Benchmark for C2H4N2O4 (P-1)

Volume
- calculated, r²SCAN+rVV10: 9.3 Å³/atom
- lab: 9.93 Å³/atom (100 K, diffraction)